First-principles data

At the optB88-vdW level, Au<sub>3</sub>Co<sub>3</sub>Sn<sub>2</sub> (R3m, No. 160) (2 GPa) shows a density of states within about 0.2 eV of the Fermi level of 0.903 states/eV per atom, a spin polarisation near the Fermi level of -49.74 % and a largest spin moment on one atom of 1.467 μB.

At the DFT-PBEsol level, Pb<sub>4</sub>S<sub>5</sub>Sn (I4/mmm, No. 139) shows a volume of 25.2 Å³ per atom.

According to DFT-PBE, Rh (Fm-3m) has a density of 12.14 g/cm³, a mean distance to the nearest neighbour of 2.710 Å, a lattice constant a of 3.832 Å and a mean distance from the Rh site to its 12 nearest neighbours of 2.710 Å. In the lab, it shows a density of 12.4 g/cm³ (fcc, 298 K) and a = 3.803 Å (fcc, 298 K).

At the DFT-PBEsol level, AgCo<sub>3</sub> (P-6m2, No. 187) shows a net moment of 1.19 μB per atom.

At the DFT-PBE level, δ′-NNb shows a density of states within about 0.2 eV of the Fermi level of 0.329 states/eV per atom, a mean Fermi velocity of 4.168 10⁵ m/s, a shear modulus (Hill average) of 180.9 GPa, a Young's modulus (Hill average) of 453.4 GPa, an energy relative to the WC type structure of 155.7 meV/atom and a Poisson's ratio (Hill average) of 0.253. Measurements on NNb (hexagonal epsilon, P63/mmc) find a Young's modulus of 510 GPa (ceramic, 300 K, ultrasonic measurements). Measurements on NNb (hexagonal epsilon-NNb, P63/mmc) find a Poisson's ratio of 0.272 (ceramic, 300 K, ultrasonic interferometry). Measurements on NNb (phase not stated) find a shear modulus of 156 GPa (isotropic average).

According to DFT-PBE, ZrO2 (P42/nmc) has a calculated band gap of 4.05 eV. In experiments on it, the band gap is 5.8 eV (tetragonal).

At the PET-OMAD-S (machine-learned potential) level, AuGaSTe (R3m, No. 160) shows an energy of formation of -0.19 eV per atom.

According to DFT-PBE, Mn3GaN (Pm-3m) (spins ferromagnetic) has a net moment of 0.59 μB per atom.

At the DFT-PBE level, Hf<sub>3</sub>O<sub>8</sub>V (Amm2, No. 38) (at the lattice parameters of Hf<sub>3</sub>SnO<sub>8</sub>) shows a density of states within about 0.4 eV of the Fermi level of 0.170 states/eV per atom, a spin polarisation near the Fermi level of 99.58 % and a largest spin moment on one atom of 1.022 μB.

At the DFT-PBE level, B<sub>2</sub>CaLi<sub>4</sub>O<sub>6</sub> (Pnnm, No. 58) (biaxially strained by +3% in the (100) plane, cell otherwise fixed) shows a mean distance to the nearest neighbour of 1.665 Å, a shortest distance from Ca to its first shell of neighbours of 2.390 Å and a longest distance from Ca to its first shell of neighbours of 2.497 Å.

At the PET-OMat-S (machine-learned potential) level, ordered PdGe<sub>0.5</sub>Si<sub>0.5</sub> (P2<sub>1</sub>, No. 4) shows a lowest optical phonon at the zone centre (negative if imaginary) of 63.43 cm⁻¹.

According to MACE-MPA-0 (machine-learned potential), GeLa<sub>2</sub>O<sub>6</sub>Pb (I4/m, No. 87) has a lowest optical phonon at the zone centre (negative if imaginary) of -186.7 cm⁻¹.

According to DFT-PBE, C<sub>6</sub>Si<sub>5</sub>Sn (Cm, No. 8) (uniaxial strain ∥ [001]: +0.75%) has a hole mass (harmonic mean over directions) of 0.695 m_e, an energy relative to the unstrained cell of 0.821 meV/atom and a uniaxial stress, positive in tension of 3.285 GPa.

At the Stillinger-Weber (force field) level, ordered CdS<sub>0.5</sub>Se<sub>0.5</sub> (P3m1, No. 156) ((0001) biaxial strain, ε = -4.5%) shows an energy relative to the unstrained cell of 44.41 meV/atom and a mean in-plane stress, positive in tension of -6.273 GPa.

According to SevenNet-l3i5 (machine-learned potential), AlC<sub>6</sub>Ta<sub>8</sub>Zr (P-6m2, No. 187) ((0001) biaxial strain, ε = -0.8%) has an energy relative to the unstrained cell of 1.818 meV/atom and a mean in-plane stress, positive in tension of -2.752 GPa.

According to DFT-PBEsol, ordered Zn<sub>0.5</sub>Cd<sub>0.5</sub>Ga<sub>0.5</sub>Al<sub>1.5</sub>O<sub>4</sub> (R3m, No. 160) has a mean electron mass of 0.30 electron masses.